First-principles data

- rhombohedral Na$_{2}$Ba$_{4}$O$_{5}$ (R$\bar{3}$m, #166): HSE06 hybrid DFT calculated band-gap energy 4.17 eV
- NdMg5Ni (Cmcm): r2SCAN meta-GGA ΔE$_{f}$ -0.13 eV/atom
- orthorhombic Hf$_{2}$Si$_{3}$Se (Cmcm, #63): r2SCAN+rVV10 density 8.46 g/cm^3, E$_{hull}$ (compound itself excluded from the hull) 1 meV/atom, cohesive energy (E$_{coh}$) 5.95 eV/atom, DOS at the Fermi level 0.16 per eV per atom
- tetragonal HgCdTe$_{2}$ (P4$_{2}$/m, #84): HSE06 hybrid DFT calculated E$_{g}$^dir 1.98 eV
- rhombohedral Cd$_{2}$Cr$_{3}$IrS$_{8}$ (R$\bar{3}$m, #166), (11$\bar{2}$3) facet: r2SCAN meta-GGA (remark: may be polar) surface energy per unit area 0.91 J/m^2
- hexagonal Al$_{3}$BC$_{3}$ (P6$_{3}$/mmc, #194), (10$\bar{1}$0) facet, against: water: HSE06, as a correction to r2SCAN+rVV10 (remark: the crystal distorts in a learned potential) ionisation energy calculated with HSE06 5.09 eV, HSE06 electron affinity 2.45 eV
- 4H-SnS$_{2}$: HSE06+D3 ΔE$_{f}$ -0.52 eV/atom; vs experiment: SnS2 (P-3m1): formation enthalpy -0.53 eV/atom (298 K)
- orthorhombic Ca$_{2}$ZrO$_{4}$ (Pbam, #55): an estimate of Ce³⁺'s light (PBEsol ΔSCF and a learned potential's force constants) estimated Stokes shift for trivalent cerium 0.30 eV, estimated FWHM of each of the two Ce³⁺ emission bands at 300 K 234 meV
- monoclinic Ti$_{2}$ZnSb$_{3}$ (C2/m, #12): r2SCAN meta-GGA elastic shear modulus 44 GPa, Young's modulus E 113 GPa
- Ta41Sb8Se8 (P4/mmm): r2SCAN meta-GGA elastic shear modulus 26 GPa, Young's modulus E 70 GPa
- monoclinic Li$_{2}$Sr$_{3}$CaY$_{2}$Mg$_{10}$N$_{12}$ (C2/m, #12): r2SCAN meta-GGA volume per atom 13.4 Å3/atom
- tetragonal ZnNi(CN)$_{4}$ (P4$_{2}$/mcm, #132): HSEsol calculated band-gap energy 5.25 eV
- orthorhombic Ba$_{2}$PbMoO$_{6}$ (Cmc2$_{1}$, #36): r2SCAN meta-GGA volume per atom 21.2 Å3/atom
- hexagonal BaHgO$_{2}$ (P6$_{3}$/mcm, #193), (10$\bar{1}$2) facet: r2SCAN+rVV10 surface energy per unit area 0.69 J/m^2
- chalcopyrite CdGeAs$_{2}$: HSE06 hybrid DFT calculated band-gap energy 0.44 eV; vs experiment: band gap 0.55 eV (chalcopyrite)
- orthorhombic WIr$_{2}$ (Pbcm, #57): r2SCAN meta-GGA elastic shear modulus 190 GPa, Young's modulus E 486 GPa